| Compound | Space group | Case | Functional | Result | lab value |
|---|---|---|---|---|---|
| F1 Ru1 S1 | P3m1 | - | LDA | minimum optical phonon frequency ω$_{min}$ at the Γ point (imaginary modes negative) 210.8 cm⁻¹ | - |
| Ta3WCo2 | Fmm2 | +1.5% biaxial strain in the (001) plane, other dimensions held | HSE | DOS near E$_{F}$ (about ±0.2 eV) 0.599 states/eV per atom; E(ε) − E(0) 11.08 meV/atom; average in-plane normal stress (+ tensile, − compressive) 7.753 GPa | - |
| titanium palladium germanide (TiPdGe) | P$\bar{6}$2m | +3.6% biaxial strain in the (0001) plane | rev-vdW-DF2 | volume 16.1 Å³/atom | unstrained TiPdGe (P-62m): volume 15.52 Å³/atom (293 K, diffraction) |
| strontium indium oxide (Sr$_{3}$InO) | Pm$\bar{3}$m | - | SevenNet-0 (machine-learned potential) | bulk elastic modulus 48 GPa | - |
| palladium platinum silicide (PdPtSi$_{2}$) | Pmc2$_{1}$ | - | GGA-PBEsol | Debye temperature from elastic constants 370.0 K | - |
| CaMg2CdO4 | Cmmm | +1.5% biaxial strain in the (001) plane | DD-RSH-CAM | calculated band-gap energy 5.13 eV | - |
| La$_{3}$Zn$_{2}$ intermetallic | I4/mmm | - | HISS | DOS near E$_{F}$ (about ±0.2 eV) 0.645 states/eV per atom | - |
| Ba2GeTe2F2 | P-4m2 | - | HSE | minimum optical phonon frequency ω$_{min}$ at the Γ point (imaginary modes negative) 29.89 cm⁻¹ | - |
| tantalum vanadium carbide (TaV$_{2}$C) | Cmcm | - | HSE | minimum optical phonon frequency ω$_{min}$ at the Γ point (imaginary modes negative) 136.2 cm⁻¹ | - |
| As1 B2 P1 | Pmc2$_{1}$ | +1.2% biaxial strain in the (001) plane | HSE | calculated band-gap energy 1.44 eV | - |
| Br3 H4 N1 Sn1 | R3 | - | GAM | hole effective mass (harmonic mean over directions) 0.562 m_e; VRH shear modulus G 3.30 GPa; Young's modulus E in the Hill approximation 8.99 GPa; elastic constant C$_{11}$ 18.09 GPa; elastic constant C$_{12}$ 11.34 GPa | - |
| Na2AgI3 | Immm | - | HSE | calculated minimum direct energy gap 3.744 eV | - |
| Hg3 S1 Te2 | Imm2 | - | PET-OMAD-S (machine-learned potential) | heat of formation -0.14 eV/atom | - |
| Ga2TaAsO8 | Cmmm | -1.2% biaxial strain in the (010) plane | HSE | calculated minimum direct energy gap 3.270 eV; E(ε) − E(0) 6.110 meV/atom; average in-plane normal stress (+ tensile, − compressive) -8.208 GPa | - |
| mercury indium selenide | P$\bar{4}$2m | - | r²SCAN | minimum optical phonon frequency ω$_{min}$ at the Γ point (imaginary modes negative) 37.66 cm⁻¹ | - |
| potassium mercury indium selenide (KHg$_{2}$InSe$_{4}$) | I222 | +1.5% shear strain between [100] and [010] | GGA-PBEsol | calculated minimum direct energy gap 1.468 eV | - |
| germanium disulfide | P2$_{1}$/c | on the lattice of SiS2 | LDA | minimum optical phonon frequency ω$_{min}$ at the Γ point (imaginary modes negative) 62.92 cm⁻¹ | - |
| cesium copper selenide (CsCuSe) | Cmcm | -1.2% uniaxial strain along [100] | PBEsol+U | calculated band-gap energy 1.96 eV | - |
| B20 ruthenium monosilicide | - | -3% uniaxial strain along [001] | GGA-PBEsol | E(ε) − E(0) 8.410 meV/atom; σ (uniaxial, tension positive) -7.171 GPa | - |
| MoAl$_{7}$ intermetallic | P2/m | - | EAM (force field) | VRH shear modulus G 23.37 GPa; Young's modulus E in the Hill approximation 62.91 GPa; ν$_{H}$ 0.346; longitudinal sound speed in the polycrystalline material 5.297 km s⁻¹; transverse sound velocity v$_{t}$ of the polycrystalline aggregate 2.571 km s⁻¹; Debye temperature from elastic constants 336.4 K | - |
| S5 Se3 Ti1 Zr3 | P3m1 | - | r2SCAN+rVV10 | bulk elastic modulus 36 GPa | - |
| TiMoTaSe6 | P3m1 | - | r²SCAN | calculated band-gap energy 0.00 eV | - |
| magnesium cadmium zinc oxide (Mg$_{2}$CdZn$_{2}$O$_{5}$) | R$\bar{3}$m | -0.75% uniaxial strain along [1-100] | HSE | calculated band-gap energy 3.15 eV | - |
| zinc aluminate spinel | - | -2.25% uniaxial strain along [110] | TPSSh | calculated band-gap energy 5.17 eV | - |